First-principles data

- BiNaS2 (Fd-3m): DFT (r2SCAN) calculated minimum direct band gap 2.24 eV; vs experiment: BiNaS2 (alloy, Fm-3m): band gap = 1.4 eV (nanostructure, optical absorption)
- CdCl2-type NiO2: hybrid DFT (HSE06) calculated minimum direct band gap 2.91 eV
- Zr2GaLu3F20 (C2/c): hybrid DFT (HSE06) calculated minimum direct band gap 8.44 eV
- SeS2 (P-3m1): hybrid DFT (HSE06) calculated minimum direct band gap 1.45 eV
- Al2NaRbTe4 (I422): hybrid DFT (HSE06) calculated minimum direct band gap 2.37 eV
- KGeAs (P63mc): hybrid DFT (HSE06) calculated minimum direct band gap 0.94 eV
- Zn2H4C(CO3)(OH)2 (Cmm2): DFT (r2SCAN) calculated minimum direct band gap 4.32 eV
- LuOAt (C2/m): r2SCAN+D4 calculated minimum direct band gap 2.98 eV